compound & space group & system & method & remark & result & experiment \\
\hline
ordered Sn$_{0.125}$Ge$_{0.875}$ & R3m, rhombohedral & (0001) in-plane biaxial strain of +3% & revTPSS & - & D(E) averaged from about 0.2 eV below to about 0.2 eV above E$_{F}$ 0.060 states/eV per atom & - \\
ordered WS$_{0.5}$Se$_{1.5}$ & - & 2D slab, uniaxially strained in-plane by +3%, normal to a shortest lattice vector & DFT-r2SCAN & - & calculated E$_{g}$^dir 1.538 eV & - \\
HfZr$_{2}$MoO$_{8}$ & P$\bar{4}$m2, tetragonal & - & DFT-PBE & - & ΔH$_{f}$ -2.97 eV/atom & - \\
tetragonal PbTiO$_{3}$ & - & - & DFT-PBE & - & ΔH$_{f}$ -2.31 eV/atom & formation enthalpy = -1195 kJ/mol (298 K) \\
half-Heusler HfNiSi & - & - & DFT-PBEsol & - & average volume per atom 15.8 Å^3/atom & - \\
GePb$_{3}$ & P$\bar{4}$m2, tetragonal & - & PET-MAD-S 1.6 (machine-learned potential) & - & elastic modulus C$_{44}$ 18.30 GPa & - \\
Ca$_{3}$Ti$_{2}$SnO$_{9}$ & Amm2, orthorhombic & - & DFT-PBE & - & ΔH$_{f}$ -2.80 eV/atom & - \\
SrCaRu2O6 & I-42m & - & SevenNet-0 (machine-learned potential) & - & average volume per atom 12.2 Å^3/atom & - \\
3C-Ag & - & at a pressure of 6 GPa & DFT-r2SCAN & - & average volume per atom 16.5 Å^3/atom & Ag (Fm-3m) at ambient pressure: volume = 17.05 Å³/atom (293 K, diffraction) \\
Ta$_{2}$NbC$_{3}$ & P$\bar{6}$2c, hexagonal & - & DFT-r2SCAN & - & ΔH$_{f}$ -0.20 eV/atom & - \\
orthorhombic CsPbBr$_{3}$ & - & uniaxially strained by -1% along [100] & DFT-PBEsol & - & directionally averaged hole effective mass (harmonic mean) 1.424 mₑ; E$_{strained}$ − E$_{unstrained}$ 0.173 meV per atom; uniaxial stress (+ tensile, − compressive) -0.130 GPa & unstrained CsPbBr3 (Pnma): hole mass = 0.24 m_e (single crystal, angle-resolved photoelectron spectroscopy) \\
ordered Ba$_{0.5}$Sr$_{0.5}$ZrO$_{3}$ & Fm$\bar{3}$m, cubic & - & PET-MAD-S 1.6 (machine-learned potential) & - & average volume per atom 14.5 Å^3/atom & - \\
Ti2N2IBr & Pmm2 & - & DFT (LDA) & - & B$_{0}$ 62 GPa & - \\
bcc Fe & Im$\bar{3}$m, cubic & initial structure: BCC & revPBE & doubtful: it includes the strain energy of another functional's geometry & E − E$_{hcp}$ -138.4 meV per atom & - \\
NiCdBi$_{8}$ & C222, orthorhombic & - & PET-OMat-S (machine-learned potential) & - & frequency of the lowest Γ-point optical mode (negative values denote imaginary frequencies) 22.04 cm^-1 & - \\
SnSSe & - & sheet, -1.5% uniaxial strain in its plane, at right angles to a shortest lattice vector & HSE06@PBE & doubtful & ionisation energy 6.76 eV & - \\